Task: estimate the GGA-PBEsol result for the (11-20) surface of wurtzite InSb (P63mc) (4.6 Å film).
Answer: calculated electronic band gap 1.3 eV
Experiment gives bulk InSb (zincblende, F-43m) a band gap of 0.17 eV (300 K).

Q: What does rev-vdW-DF2 give for Sn2Ge4Se3Te3 (Cm) (remark: doubtful: the gap is so narrow that the bands may be inverted)?
A: The directional harmonic mean hole mass ⟨1/m_h*⟩⁻¹ is 0.091 m0.

Q: What does HSE06@PBE give for ordered LiTa0.5Nb0.5O3 (R3)?
A: The calculated electronic band gap is 5.5 eV.

Task: estimate the GGA-PBEsol result for the TiNiSi4(11-20) surface (R-3m) (film thickness 3.6 Å).
Answer: mean nearest-neighbor separation 2.303 Å, extent of the slab's atomic coordinates along the surface normal 2.115 Å and minimum atomic pair distance r_min 2.239 Å

Q: What does GGA-PBE give for a neutral Ag-on-Al antisite in chalcopyrite AgAlS2 (I-42d) (periodic cell with 32 atoms) (remark: doubtful)?
A: The net μ_spin per cell is 0.248 μB and the largest local magnetic moment (spin contribution) is 0.018 μB.

Task: estimate the optB86b-vdW result for CdZnSSe (R3m).
Answer: calculated electronic band gap 0.6 eV
In experiments on Cd0.5Zn0.5S0.5Se0.5 (wurtzite, P63mc), the band gap is 2.45 eV (film, 300 K, optical transmission).

Task: estimate the Stillinger-Weber (force field) result for ordered Hg0.8Zn0.2Se0.2Te0.8 (R3m).
Answer: lowest zone-centre optic mode frequency (negative when imaginary) 22.33 cm⁻¹

Q: What does GGA-PBE give for the ordered PbS0.75Se0.25(10-10) surface (R-3m) (film thickness 3.7 Å)?
A: The ionization potential (IP) is 4.6 eV.

Task: estimate the DFT-LDA result for orthorhombic CrB (remark: doubtful: it includes the strain energy of another functional's geometry).
Answer: formation energy per atom -0.6 eV/atom
As measured, it has a formation enthalpy of -75.4 kJ/mol (orthorhombic).

Task: estimate the r²SCAN result for a (0001)-cut slab of TaSi2 (approx. thickness 9 Å, W instead of the outermost Ta).
Answer: density of states N(E) averaged over approximately E_F ± 0.2 eV 0.511 states/eV per atom

Task: estimate the DFT-LDA result for ordered WS1.5Se0.5 (P2/m).
Answer: directional harmonic mean hole mass ⟨1/m_h*⟩⁻¹ 0.694 m0

Task: estimate the r²SCAN result for ordered SnGe0.5Si1.5N4 (Pm) (remark: doubtful).
Answer: directional harmonic mean hole mass ⟨1/m_h*⟩⁻¹ 1.543 m0

Q: What does optB88-vdW give for ordered Na0.5Li0.5CuSe (P4mm)?
A: The bulk elastic modulus is 45 GPa.

Task: estimate the GGA-PBE result for a neutral Ga vacancy in ordered Ga0.5Al0.5N (P3m1) (periodic cell with 36 atoms) (remark: doubtful).
Answer: net μ_spin per cell 0.002 μB and largest local magnetic moment (spin contribution) 0.000 μB

Q: What does r²SCAN give for the (100) surface of CdHg4S5 (Imm2) (8.3 Å film)?
A: The specific surface energy is 0.3 J/m2.

Q: What does GGA-PBE give for the ZnBi2O6(001) surface (P42/mnm) (film thickness 5.0 Å)?
A: The mean nearest-neighbor separation is 1.994 Å, the extent of the slab's atomic coordinates along the surface normal is 3.874 Å and the minimum atomic pair distance r_min is 1.979 Å.